rev-vdW-DF2 run on NaTaN2 (R-3m) finished: effective mass of electrons = 0.64 m_e
DFT-PBEsol run on Ta-Ir-Co compound TaIrCo2 (P4/mmm) (remark: without LO-TO splitting) finished: highest optical phonon frequency at Γ = 245 cm⁻¹
DFT-PBEsol run on alpha-GeTe (R3m), +0.8% biaxial strain in the (0001) plane finished: bulk modulus B0 = 43 GPa; vs experimental value: unstrained GeTe (R3m): bulk modulus = 36.7 GPa (resonant ultrasound spectroscopy at room temperature)
vdW-DF-C09 run on Mg2TeSe (Cm) (remark: doubtful: it includes the strain energy of another functional's geometry) finished: alloy formation enthalpy from the P63mc parent compounds MgTe and MgSe = 19.12 meV/atom
DFT-PBEsol run on Cd3HgS4 (cadmium mercury sulfide) (P-43m) finished: volume = 25.0 Å3/atom
r²SCAN+SOC run on NbMoRuC (niobium molybdenum ruthenium carbide) (P-6m2) finished: density of states N(E) averaged over approximately EF ± 0.2 eV = 0.582 states/eV per atom
DFT (LDA) run on Ni3C (P6322) finished: density of states N(E) averaged over approximately EF ± 0.2 eV = 0.642 states/eV per atom
DFT-PBEsol run on body-centered cubic Li finished: electron-phonon coupling parameter = 0.457, conduction-electron mean free path at 300 K = 11.48 nm; vs experimental value: Li (phase not stated): electron–phonon coupling constant = 0.41 (empirical, from tunnelling, Tc and specific heat)